Simulation summary

orthorhombic AlGeMo (#42) | r2SCAN+rVV10 | volume: 14.9 Å³/atom
trigonal NZr$_2$ (#164), neutral H interstitial, 27-atom cell, N-rich | DFT-r2SCAN | formation energy: -1.24 eV
cubic CuLaMgZn (#216), neutral antisite Zn on the Mg sublattice, 32-atom cell, from the pure elements | r2SCAN+rVV10+SOC | formation energy: 0.29 eV
Zr4CO (P2/m), neutral Zr vacancy (next to 1 C and 2 O), 24-atom cell, from the pure elements | DFT-r2SCAN | formation energy: 3.08 eV
tetragonal CdS$_4$Yb$_2$ (#141), Bi dopant on a Cd site, 1 in 4 | DFT-PBEsol | substitution energy: 0.09 eV
ZrSn3Te7S (Pm) | rev-vdW-DF2 | mean distance from S to its 3 nearest neighbours: 2.666 Å | mean distance from Te to its 3 nearest neighbours: 3.012 Å
monoclinic In$_4$PdSr (#11), Au dopant on a Pd site, 1 in 4 | SevenNet-l3i5 (machine-learned potential) | substitution energy: 0.44 eV
hexagonal lithium borocarbide (#194), (11$\bar{2}$0) face, 5.5 Å film | vdW-DF-cx | calculated band gap: 0.86 eV
tetragonal ordered Ta$_{0.5}$Nb$_{2.5}$Ir (#115), neutral antisite Ir on the Ta sublattice, 32-atom cell | SOGGA | density of states within about 0.4 eV of the Fermi level: 0.780 states/eV per atom
c-zirconium(IV) nitride | TM | calculated band gap: 0.86 eV; vs measured: band gap = 1.6 eV (cubic (c-Zr3N4))
Mn2Fe3Ni3 (P4mm) | DFT-r2SCAN | lattice constant a: 3.603 Å | lattice constant c: 7.382 Å
cubic PSr$_2$ (#227), (001) face, 12.5 Å film | DFT-r2SCAN | density of states within about 0.2 eV of the Fermi level: 0.469 states/eV per atom
monoclinic N$_6$TiZr$_5$ (#12), neutral missing Zr atom (site 2 of 3), 36-atom cell, from the pure elements | r2SCAN+SOC (remark: doubtful: it includes the strain energy of another functional's geometry) | formation energy: 2.46 eV
monoclinic Ni$_2$TaTe$_3$ (#11), ultrathin sheet, 2 layers | HSE06+D3(BJ) | density of states within about 0.2 eV of the Fermi level: 0.261 states/eV per atom
ilmenite-type zinc metastannate (#148), Pb dopant on a Zn site, 1 in 8 | DFT-r2SCAN | calculated widest gap near the Fermi level: 1.306 eV | calculated gap between filled and empty levels: 1.306 eV; vs measured: undoped ZnSnO3 (R-3): optical gap = 3.7 eV (at an unstated temperature, by optical absorption)
monoclinic Pd$_5$Pt$_2$ (#12), neutral missing Pt atom, 28-atom cell, Pd-rich | N12 (remark: doubtful: it includes the strain energy of another functional's geometry) | formation energy: 1.57 eV